First-principles data

Formula & Space group & System & observed & Theory & Remark & Result \\
\hline
NaSbF6 & Fm-3m & at 2.5 GPa & NaSbF6 (cubic, Fm-3m) at ambient pressure: a = 8.201 Å (single crystal) & r2SCAN & doubtful & unit-cell edge length a 8.086 Å; (V − V0)/V0 -6.639 % \\
rock-salt PbTe & Fm-3m, no. 225 & - & a = 6.45 Å (286 K), density 8.164 g/cm³ (rock salt) & PBEsol & - & unit-cell edge length a 6.442 Å; volumetric mass density 8.317 g/cm³; mean nearest-neighbor separation 3.221 Å; shortest Pb nearest-neighbour distance 3.221 Å; longest Pb–X distance (X = first-shell neighbor) 3.221 Å \\
zinc-blende AlP & F-43m, no. 216 & at 0.5 GPa & AlP (cubic, F-43m) at ambient pressure: a = 5.46 Å; AlP (zincblende, F-43m) at ambient pressure: density 2.42 g/cm³ (298 K) & PBEsol & - & unit-cell edge length a 5.466 Å; volumetric mass density 2.357 g/cm³; mean nearest-neighbor separation 2.367 Å; shortest Al nearest-neighbour distance 2.367 Å; longest Al–X distance (X = first-shell neighbor) 2.367 Å; (V − V0)/V0 -0.566 % \\
beta-brass (ZnCu) & Pm-3m, no. 221 & at 4 GPa & ZnCu (CsCl type (B2), Pm-3m) at ambient pressure: a = 2.951 Å; ZnCu (zhanghengite, Pm-3m) at ambient pressure: density 8.32 g/cm³ (calculated from X-ray cell) & PBEsol & - & unit-cell edge length a 2.883 Å; volumetric mass density 8.932 g/cm³; mean nearest-neighbor separation 2.497 Å; shortest Zn nearest-neighbour distance 2.497 Å; longest Zn–X distance (X = first-shell neighbor) 2.497 Å; (V − V0)/V0 -2.683 % \\
B2 RuTi & - & - & a = 3.06 Å & PBEsol & - & unit-cell edge length a 3.046 Å; volumetric mass density 8.749 g/cm³; mean nearest-neighbor separation 2.638 Å; shortest Ru nearest-neighbour distance 2.638 Å; longest Ru–X distance (X = first-shell neighbor) 2.638 Å \\
L11 CuPt & - & +3% biaxial strain in the (0001) plane & unstrained CuPt (L1_1 (rhombohedral, ordered), R-3m): a = 2.7, c = 12.9 Å; unstrained CuPt (hongshiite, R-3m): density 15.75 g/cm³ & PBEsol & - & unit-cell edge length a 2.786 Å; c 12.38 Å; volumetric mass density 15.48 g/cm³; mean nearest-neighbor separation 2.617 Å; shortest Cu nearest-neighbour distance 2.617 Å; longest Cu–X distance (X = first-shell neighbor) 2.786 Å \\
wurtzite SiGe & - & -0.8% biaxial strain in the (0001) plane & - & r2SCAN & - & unit-cell edge length a 3.872 Å; c 6.466 Å; volumetric mass density 3.985 g/cm³; mean nearest-neighbor separation 2.382 Å; shortest Ge nearest-neighbour distance 2.382 Å; longest Ge–X distance (X = first-shell neighbor) 2.409 Å \\
GaYN2 & P-4m2, no. 115 & at 5 GPa & - & r2SCAN & - & unit-cell edge length a 3.437 Å; c 4.798 Å; volumetric mass density 5.469 g/cm³; mean nearest-neighbor separation 2.049 Å; shortest Ga nearest-neighbour distance 1.997 Å; longest Ga–X distance (X = first-shell neighbor) 1.997 Å \\
wurtzite GaN & - & -2% uniaxial strain along [0001] & unstrained GaN (2H, P63mc): a = 3.19, c = 5.18 Å; unstrained GaN (wurtzite, P63mc): density 6.1 g/cm³ (300 K) & PBEsol & - & unit-cell edge length a 3.196 Å; c 5.082 Å; volumetric mass density 6.186 g/cm³; mean nearest-neighbor separation 1.936 Å; shortest N nearest-neighbour distance 1.936 Å; longest N–X distance (X = first-shell neighbor) 1.942 Å \\
rock-salt RbBr & Fm-3m, no. 225 & - & a = 6.889 Å (fcc, 298 K), density 3.36 g/cm³ & PBEsol & - & unit-cell edge length a 6.848 Å; volumetric mass density 3.420 g/cm³; mean nearest-neighbor separation 3.424 Å; average nearest-neighbor distance around Rb (CN = 6) 3.424 Å \\
MgZnSe2 & P3m1 & -1.5% biaxial strain in the (0001) plane & - & PBEsol & - & unit-cell edge length a 4.020 Å; c 6.784 Å; volumetric mass density 4.331 g/cm³; mean nearest-neighbor separation 2.460 Å; shortest Mg nearest-neighbour distance 2.512 Å; longest Mg–X distance (X = first-shell neighbor) 2.577 Å \\
GaSrGeH & P3m1, no. 156 & +1% biaxial strain in the (0001) plane & - & PBEsol & - & unit-cell edge length a 4.240 Å; c 4.824 Å; volumetric mass density 5.107 g/cm³; mean nearest-neighbor separation 2.121 Å; shortest H nearest-neighbour distance 1.744 Å; longest H–X distance (X = first-shell neighbor) 1.744 Å \\
RhBe & Pm-3m, no. 221 & - & a = 2.739 Å (CsCl type, X-ray diffraction), density 9.036 g/cm³ (X-ray density) & PBEsol & - & unit-cell edge length a 2.754 Å; volumetric mass density 8.902 g/cm³; mean nearest-neighbor separation 2.385 Å; average nearest-neighbor distance around Be (CN = 8) 2.385 Å \\
Co2ZrSi2 & I4/mmm & - & - & PBEsol & - & unit-cell edge length a 3.705 Å; c 9.584 Å; volumetric mass density 6.698 g/cm³; mean nearest-neighbor separation 2.350 Å; shortest Co nearest-neighbour distance 2.221 Å; longest Co–X distance (X = first-shell neighbor) 2.221 Å \\
AuSb2 & Pa-3 & at 2 GPa & AuSb2 (aurostibite, Pa-3) at ambient pressure: density 9.91 g/cm³ (calculated from lattice constant, X-ray); AuSb2 (cP12, Pa-3) at ambient pressure: a = 6.66 Å & PBEsol & - & unit-cell edge length a 6.623 Å; volumetric mass density 10.07 g/cm³; mean nearest-neighbor separation 2.745 Å; shortest Sb nearest-neighbour distance 2.745 Å; longest Sb–X distance (X = first-shell neighbor) 2.878 Å; (V − V0)/V0 -2.172 % \\
A15 SnV3 & - & - & a = 4.96 Å (X-ray diffraction) & PBEsol & - & unit-cell edge length a 4.901 Å; volumetric mass density 7.662 g/cm³; mean nearest-neighbor separation 2.523 Å \\
AlGaP2 & P-4m2, no. 115 & +2% biaxial strain in the (001) plane & - & PBEsol & - & unit-cell edge length a 3.934 Å; c 5.339 Å; volumetric mass density 3.188 g/cm³; mean nearest-neighbor separation 2.376 Å; shortest Ga nearest-neighbour distance 2.379 Å; longest Ga–X distance (X = first-shell neighbor) 2.379 Å \\
LiF & Fm-3m & at 6 GPa & LiF (Fm-3m) at ambient pressure: density 2.6 g/cm³ (single crystal, 293 K); LiF (rock-salt, Fm-3m) at ambient pressure: a = 4.03 Å & PBEsol & - & unit-cell edge length a 3.906 Å; volumetric mass density 2.892 g/cm³; mean nearest-neighbor separation 1.953 Å; shortest Li nearest-neighbour distance 1.953 Å; longest Li–X distance (X = first-shell neighbor) 1.953 Å; (V − V0)/V0 -6.801 % \\
diamond cubic Sn & - & at 1 GPa & Sn (Fd-3m) at ambient pressure: a = 6.49 Å (293 K, semiconducting tin); Sn (gray, Fd-3m) at ambient pressure: density 5.76 g/cm³ & r2SCAN & - & unit-cell edge length a 6.518 Å; volumetric mass density 5.694 g/cm³; mean nearest-neighbor separation 2.823 Å; shortest Sn nearest-neighbour distance 2.823 Å; longest Sn–X distance (X = first-shell neighbor) 2.823 Å; (V − V0)/V0 -2.181 % \\
Mg2CaN2 & P-3m1, no. 164 & - & a = 3.54, c = 6.091 Å & PBEsol & - & unit-cell edge length a 3.526 Å; c 6.040 Å; volumetric mass density 2.980 g/cm³; mean nearest-neighbor separation 2.208 Å; shortest Ca nearest-neighbour distance 2.587 Å; longest Ca–X distance (X = first-shell neighbor) 2.587 Å \\
AlB2N2P & I-4m2 & - & - & r2SCAN & - & unit-cell edge length a 2.980 Å; c 12.63 Å; volumetric mass density 3.184 g/cm³; mean nearest-neighbor separation 1.774 Å \\
zinc-blende ZnSe & F-43m & - & a = 5.65 Å (zinc blende), density 5.27 g/cm³ (300 K) & PBEsol & - & unit-cell edge length a 5.638 Å; volumetric mass density 5.350 g/cm³; mean nearest-neighbor separation 2.441 Å; smallest separation between any zinc atom and another atom 2.441 Å \\
MgGeN2 & P3m1, no. 156 & +3% biaxial strain in the (0001) plane & unstrained MgGeN2 (Pna21): density 4.41 g/cm³ (X-ray density, X-ray powder diffraction) & PBEsol & - & unit-cell edge length a 3.305 Å; c 5.289 Å; volumetric mass density 4.146 g/cm³; mean nearest-neighbor separation 1.898 Å; shortest Mg nearest-neighbour distance 2.020 Å; longest Mg–X distance (X = first-shell neighbor) 2.151 Å \\
antifluorite Li2Se & Fm-3m, no. 225 & - & a = 6.01 Å (cF12), density 2.91 g/cm³ & PBEsol & - & unit-cell edge length a 5.947 Å; volumetric mass density 2.933 g/cm³; mean nearest-neighbor separation 2.575 Å \\